Computed values

Compound  Space group  Case  observed  Functional  Remark  Result
TiTa3NbC5  R3m  -3% uniaxial strain along [0001], other dimensions held  -  PET-OMat-S (machine-learned potential)  -  energy relative to the unstrained cell 15.66 meV/atom; uniaxial stress, positive in tension -15.43 GPa
sulvanite-type Cu3TaSe4  P-43m  -  -  DFT (PBEsol)  -  volume 22 Å³/atom
Fe$_4$NiMgO$_8$  R3m  -0.8% biaxial strain in the (0001) plane  -  rigid-ion Morse (force field)  not the ground state  volume 10 Å³/atom
Pb$_3$SeTe$_2$  P-3m1  -  -  DFT (PBE)  -  lattice constant a 4.557 Å; lattice constant c 11.16 Å; density 7.909 g/cm³; mean distance to the nearest neighbour 3.200 Å; shortest distance from Pb to its first shell of neighbours 3.135 Å; longest distance from Pb to its first shell of neighbours 3.269 Å
NiMn$_3$F$_8$  P-42m  -  -  DFT (PBE)  -  largest spin moment on one atom 4.531 μB; density of states within about 0.4 eV of the Fermi level 0.691 states/eV per atom; spin polarisation near the Fermi level 1.15 %
zinc-blende AlP  F-43m  +2.4% biaxial strain in the (110) plane  unstrained AlP (F-43m): smallest direct gap 3.62 eV (experimental value from Madelung's handbook)  PBEsol0  -  calculated smallest direct gap 4.018 eV
Cd$_6$S$_2$SeTe$_3$  Cm  -1% biaxial strain in the (001) plane  -  DFT (LDA)  -  longest distance from S to its first shell of neighbours 2.541 Å; strain normal to the (001) plane 1.199 %
selenium dioxide  P4$_3$2$_1$2  -  -  DFT (PBEsol)  -  calculated band gap 2.6 eV
Ti$_3$VSi$_3$Ge  Pm  -  -  DFT (PBE)  doubtful: it includes the strain energy of another functional's geometry  formation energy -0.4 eV/atom
Ge$_2$Au$_2$Te$_5$  P-3m1  P-3m1 order with 14% unlike pairs  -  PET-OMat-S (machine-learned potential)  doubtful: it includes the strain energy of another functional's geometry  formation energy -0.1 eV/atom
ordered Cd$_{0.125}$Zn$_{0.875}$S  P3m1  +5.4% shear strain between [0001] and [1-100]  -  PW91  -  calculated smallest direct gap 1.493 eV
CuCd$_2$MgO$_4$  R3m  -  -  CHGNet 0.3.0 (machine-learned potential)  -  bulk modulus 93 GPa
ordered PtS$_{0.5}$Se$_{1.5}$  Pm  -  -  r²SCAN+rVV10  doubtful  density of states within about 0.4 eV of the Fermi level 0.178 states/eV per atom
AlIn$_3$Ga$_2$N$_6$  Pmm2  at 4 GPa  -  DFT (PBEsol)  -  lattice constant a 3.083 Å; lattice constant b 4.436 Å; lattice constant c 9.370 Å; density 7.709 g/cm³; mean distance to the nearest neighbour 2.132 Å; mean distance from the Ga site to its 6 nearest neighbours 2.170 Å
elpasolite CLLC  Fm-3m  -  -  DFT (PBE)  -  Poisson's ratio (Hill average) 0.312; longitudinal speed of sound in a polycrystal 2.961 km/s; transverse speed of sound in a polycrystal 1.547 km/s; elastic Debye temperature 162.6 K
VTaSnS$_6$  -  nanosheet  -  MACE-MPA-0 (machine-learned potential)  -  formation energy -0.7 eV/atom
Ga$_2$YLaO$_6$  P3m1  -  -  hybrid DFT (HSE06)  -  calculated band gap 2.5 eV
gamma-tin nitride  -  -  band gap 1.6 eV (powder, soft X-ray absorption and emission spectroscopy)  DFT (PBEsol)  -  calculated smallest direct gap 0.416 eV
AlBN$_2$  P3m1  -  -  DFT (PBEsol)  -  volume 8 Å³/atom
LaYAl2O6  I-42m  at 1.5 GPa  -  HSE06@PBE  -  calculated smallest direct gap 5.465 eV
NbMnN  I-4m2  -  -  DFT (PBE)  -  calculated band gap 0.0 eV
YScAlN3  P2/c  -  -  hybrid DFT (HSE06)  -  calculated band gap 1.4 eV
Zn$_2$PbSeTe$_2$  Imm2  -  -  PW91  doubtful  mean electron effective mass 0.26 m_e
lithium gallium selenide  Ima2  -  -  DFT (PBEsol)  -  shear modulus (Hill average) 15.38 GPa; Young's modulus (Hill average) 40.83 GPa; highest zone-centre vibration of the computed cell 473.0 cm⁻¹; energy relative to the R3m order -37.59 meV/atom; Poisson's ratio (Hill average) 0.328; longitudinal speed of sound in a polycrystal 3.761 km/s
GaAlCu$_2$S$_4$  I-4  -2% biaxial strain in the (001) plane  -  DFT (PBE)  -  hole mass (harmonic mean over directions) 0.529 m_e; energy relative to the unstrained cell 4.607 meV/atom; mean in-plane stress, positive in tension -1.986 GPa
SnAsSe3  -  sheet, +1.2% uniaxial strain in its plane, at right angles to a shortest lattice vector  -  HSE03  -  calculated smallest direct gap 1.141 eV
ordered Mg$_{0.5}$Zn$_{0.5}$O  P-4m2  +0.75% biaxial strain in the (001) plane  -  DFT (PBE)  -  volume 12 Å³/atom
In3ScO6  R32  -  -  DFT (PBE)  doubtful  hole mass (harmonic mean over directions) 2.019 m_e
TaVO5  P21/m  +3% biaxial strain in the (010) plane  -  DFT (r2SCAN)  -  longest distance from Ta to its first shell of neighbours 2.338 Å; strain normal to the (010) plane -2.148 %
NbZr2O6  Immm  -1.6% biaxial strain in the (001) plane  -  DFT (PBE)  -  longest distance from O to its first shell of neighbours 2.538 Å; strain normal to the (001) plane 1.565 %
PbAl$_2$SrO$_6$  P4/mmm  -  -  MACE-MPA-0 (machine-learned potential)  -  volume 11 Å³/atom
InZrCN  P4/mmm  -  -  AM05  -  density of states within about 0.2 eV of the Fermi level 0.209 states/eV per atom; mean Fermi velocity 7.490 10⁵ m/s